Simulation summary

LuVAg (Fmm2), on the lattice of LuVCd
functional: PBEsol
mean density of states in a window of roughly ±0.4 eV centred on E$_{F}$: 0.982 states/eV per atom
highest spin moment of any atom: 2.459 μB

MoSSe, atomically thin sheet, biaxial strain ε$_{∥}$ = +3%
functional: Stillinger-Weber (force field)
strain energy: 20.11 meV per atom
mean normal membrane stress (tension positive): 3.333 N/m

BaZrO3 (I4/m)
functional: r²SCAN
V/N: 17.3 Å^3/atom
experiment: BaZrO3 (Pm-3m): volume 14.73 Å³/atom (diffraction)

Pd$_{5}$Ge$_{2}$Si$_{3}$ (C2/m)
functional: MACE-MPA-0 (machine-learned potential)
lowest zone-center optical phonon frequency (negative if imaginary): 37.27 cm-1

Ba$_{2}$ZrPbO$_{6}$ (barium zirconium lead oxide) (I4/m), (001) biaxial strain, ε = +0.8%
functional: PBEsol
strain energy: 1.270 meV per atom
avg. in-plane stress (+ = tension): 1.950 GPa

Ba$_{2}$HfZrS$_{6}$ (barium hafnium zirconium sulfide) (P$\bar{3}$m1)
functional: PET-MAD-S 1.6 (machine-learned potential)
lowest zone-center optical phonon frequency (negative if imaginary): -49.38 cm-1

TiMoN$_{2}$O$_{2}$ (C2/m), (010) biaxial strain, ε = +1%
functional: PBE
direction-averaged hole mass m$_{h}$ (harmonic mean): 1.913 m₀
strain energy: 2.578 meV per atom
avg. in-plane stress (+ = tension): 3.164 GPa

CdMnTe2 (Cm)
functional: HSEsol
highest spin moment of any atom: 4.422 μB

Mo$_{2}$Co$_{2}$Ni intermetallic (I4/mmm), (110) biaxial strain, ε = +0.75%
functional: PBEsol
ε$_{⊥}$ (normal to the (110) plane): -1.108 %

Sr$_{2}$FeNbO$_{6}$ (strontium iron niobium oxide) (P4/mmm)
functional: PBE
remark: doubtful
degree of spin polarisation around E$_{F}$: -40.90 %

HfO$_{2}$ (hafnium oxide) (Pca2$_{1}$)
functional: PBE
direction-averaged hole mass m$_{h}$ (harmonic mean): 1.880 m₀

CsAu intermetallic (Pm$\bar{3}$m), under uniaxial strain of -0.75% in the [111] direction
functional: PET-OMAD-S (machine-learned potential)
V/N: 35.8 Å^3/atom
experiment: unstrained CsAu (Pm-3m): volume 38.60 Å³/atom (293 K, diffraction)

BAlN$_{2}$ (Cm)
functional: HSE06@PBE
theoretical bandgap: 5.64 eV

Zn4Ga2O7 (P63/mmc), +1.5% uniaxial strain along [11-20]
functional: vdW-DF
direction-averaged hole mass m$_{h}$ (harmonic mean): 1.306 m₀

Fe$_{2}$MnPd$_{2}$Ni$_{3}$ intermetallic (Pmm2)
functional: PBE
remark: not the ground state
total magnetic moment per atom: 1.55 μB per atom

In3GaSe2S2 (P3m1)
functional: PBE+D3(BJ)
unit-cell edge length a: 3.886 Å
c: 16.29 Å
mass per unit volume: 4.958 g/cc
avg. NN distance r$_{NN}$: 2.553 Å
min. Se–1NN distance: 2.514 Å
maximum first-shell bond length around selenium: 2.630 Å